Calculated properties

[DFT-r2SCAN] Li4PdSn in Cmcm: cell volume per atom = 15.9 Å^3/atom
[r2SCAN+U] WP2O7 in P21, no. 4: cell volume per atom = 13.9 Å^3/atom; vs lab value: WP2O7 (Pa-3): volume = 12.56 Å³/atom (diffraction)
[r2SCAN+rVV10] TiAg2CsCl8 in P-1, no. 2: cell volume per atom = 27.0 Å^3/atom
[r2SCAN+rVV10] Ca2TeI2 in R-3m, no. 166: cell volume per atom = 36.9 Å^3/atom
[DFT-r2SCAN] Lu2PbF8 in C2/m, no. 12: cell volume per atom = 12.9 Å^3/atom
[DFT-r2SCAN] Al3FeSc3Si2 in P-62m, no. 189: cell volume per atom = 16.6 Å^3/atom
[DFT-r2SCAN] LiCu5F12 in Cmmm: cell volume per atom = 11.2 Å^3/atom
[r2SCAN+rVV10] LiKCsBr3 in Cmcm, no. 63: cell volume per atom = 35.0 Å^3/atom